DFT results

Compound & Symmetry & System & Theory & Remark & Result & measured \\
\hline
In$_{5}$C$_{3}$N & P6$_{3}$mc & - & SevenNet-0 (machine-learned potential) & - & V/N 16.7 Å³ per atom & - \\
MgSn$_{4}$N$_{5}$ & Immm & - & DFT-r2SCAN & - & V/N 13.3 Å³ per atom & - \\
SrNiRuGe$_{2}$ & I-4m2 & under biaxial strain of -1.6% in the (100) plane & DFT-r2SCAN & - & c 10.99 Å; mass density 7.163 g cm⁻³; mean NN distance 2.554 Å; distance from strontium to the closest atom in its first coordination shell 3.233 Å; d$_{max}$ from Sr to its first coordination shell 3.453 Å; relative change in the (100) interplanar spacing 1.067 % & - \\
ZrSn2S6 & P-31m & - & rev-vdW-DF2 & - & second-order elastic constant C$_{13}$ 11.54 GPa; second-order elastic constant C$_{33}$ 28.69 GPa; second-order elastic constant C$_{44}$ 8.05 GPa; Poisson's ratio (Voigt–Reuss–Hill average) 0.264 & - \\
Zr$_{5}$SSe$_{9}$ & P3m1 & - & rVV10 & - & bulk modulus 36 GPa & - \\
BeSiSb$_{2}$ & Fdd2 & - & mBJ & - & theoretical band gap E$_{g}$ 0.89 eV & - \\
Sb$_{2}$B$_{3}$N$_{5}$ & I-4m2 & at the lattice parameters of Al$_{2}$B$_{3}$N$_{5}$ & DFT-HSE06 & - & theoretical band gap E$_{g}$ 0.00 eV & - \\
Al$_{2}$B$_{2}$NAs$_{3}$ & Amm2 & at the lattice parameters of Ga$_{2}$B$_{2}$NAs$_{3}$ & DFT-r2SCAN & - & mean NN distance 1.994 Å; avg. 1NN shell distance (Al site) 1.907 Å & - \\
antiperovskite Ca3SnO & Pm-3m & +1.5% biaxial strain in the (110) plane & OFR2 & - & V/N 22.4 Å³ per atom & unstrained Ca3SnO (Pm-3m): volume = 22.59 Å³/atom (diffraction) \\
indium niobate & Cc & - & DFT-PBEsol & - & E$_{f}$ -2.25 eV/atom & - \\
B2 CoGa & Pm-3m & under an applied pressure of 15 GPa & vdW-DF3-opt2 & - & V/N 10.8 Å³ per atom & CoGa (Pm-3m) at ambient pressure: volume = 11.92 Å³/atom (diffraction) \\
In6AlAs2Sb5 & Cm & - & DFT-r2SCAN & - & theoretical band gap E$_{g}$ 0.16 eV & - \\
C$_{4}$H$_{8}$N$_{10}$O$_{8}$ & P-1 & - & r²SCAN+rVV10 & - & theoretical band gap E$_{g}$ 2.82 eV & - \\
La$_{3}$YAu$_{4}$Pb$_{4}$ & C2/m & - & optB86b-vdW & doubtful: it includes the strain energy of another functional's geometry & E$_{f}$ -0.65 eV/atom & - \\
FeSnPb & Ima2 & (100)-layered antiferromagnetic order & rMS-RPBEl & - & net magnetic moment μ 0.00 μB/atom & - \\
Co$_{3}$Mn$_{2}$Pd$_{2}$Ni & P-4m2 & - & PBEsol+SOC & - & theoretical band gap E$_{g}$ 0.00 eV & - \\